With HSE06+D3, we obtain for triclinic FeGe(OH)6 [P1] (remark: D3 may have made this false) a B0 of 89 GPa. Experimentally, FeGe(OH)6 (tetragonal stottite, P42/n) has a bulk modulus of 78.4 GPa (single crystal, 300 K, high-pressure single-crystal X-ray diffraction).

Calculations on YAG (Y3Al5O12) [Ia-3d] with PBE0 yield a length of lattice vector a of 11.994 Å. When Y3Al5O12 (Ia-3d) is measured, a = 12 Å (cubic).

Calculations on double perovskite Ca2AlTaO6 with HSE yield a calculated Eg^dir of 6.00 eV.

Calculations on trigonal Pt2Al3 [P-3m1] with PET-MAD (a learned potential that was trained on r2SCAN), at its own relaxed structure and not DFT's yield a mean atomic volume of 16.0 A^3/atom.

Calculations on D024 ZrPd3 [P63/mmc] with RPBE yield a mean atomic volume of 16.7 A^3/atom. Measurements on ZrPd3 (P63/mmc) find a volume of 15.74 Å³/atom (diffraction).

With SCAN, we obtain for chalcopyrite silver gallium selenide a formation energy of -0.47 eV per atom. Measurements on it find a formation enthalpy of -239.4 kJ/mol (298 K, EMF).

Calculations on 2H-molybdenum diselenide [P6_3/mmc] with RPBE (remark: it relaxed far from the starting structure) yield a high-frequency relative permittivity of 9.42. In experiments on it, the electronic permittivity is 17.1 (2H, in the basal plane, infrared reflectivity).

With RPBE, we obtain for orthorhombic sodium ditungstate [Cmce] a low-frequency dielectric constant of 10.1. In the lab, it shows a static permittivity of 8.1 (ceramic, microwave frequency).